Compound; Symmetry; System; Functional; Volume per atom [Å³ per atom]; experimental value
La2CoAg; P21/m; -; DFT-r2SCAN; 25; -
MgZnSn2Sb4; I-4; -; DFT-r2SCAN; 33; -
Rb2Ga2As2O; C2/m; -; DFT (LDA); 23; -
CaCo2Sn2; I4/mmm; -; DFT-HSE06; 20; -
MgLa3Ce3Sn; P-4m2; +2% biaxial strain in the (110) plane; DFT-PBEsol; 29; -
CdHg2S2Se; R3m; -; PET-OMAD-S (machine-learned potential); 26; -
HgIn4As4Se; R3m; -; MACE-MPA-0+D3(BJ) (machine-learned potential); 29; -
MoFeIr2; P4/mmm; -; DFT-HSE06; 13; -
Sc3Ni2Ag; P4/mmm; -2.4% biaxial strain parallel to (100); PET-OMAD-S (machine-learned potential); 16; -
MnCo4Pt; P2/m; -; DFT-r2SCAN; 12; -
Mg2SiS4; P-3m1; -; DFT (LDA); 19; -
CaPb2Te3; C2/m; -; DFT-PBEsol; 33; -
Al3P2As; C2/c; -; PET-MAD-S 1.6 (machine-learned potential); 17; -
Mn3Fe2Co2; Fmmm; uniaxial strain ∥ [001]: +2.4%; DFT-PBEsol; 11; -
HfWMn4; P-3m1; -; DFT-HSE06; 13; -
Ga2Al4P3As3; Cm; -; DFT-r2SCAN; 22; -
YFeB; P4/nmm; -; MACE-MPA-0 (machine-learned potential); 16; -
Ba3Mn2FeO9; P3m1; +0.75% biaxial strain parallel to (0001); DFT-PBEsol; 12; -
Hf8Ni4As3P; Cm; -; PET-OMat-S (machine-learned potential); 17; -
C7H5IO2; P21; external pressure of 4.5 GPa; r2SCAN+rVV10+SOC; 10; C7H5IO2 (P21) at ambient pressure: volume 11.98 Å³/atom (153 K, diffraction)
CsBiS2; R3m; -; DFT-PBEsol; 30; -
Pb2ZrTaO6; Fm-3m; -; HSEsol+SOC; 14; -
Au2Al2C3; R3m; external pressure of 1.5 GPa; DFT-PBEsol; 13; -
LiHg2AlSe4; I-42m; -; DFT-r2SCAN; 26; -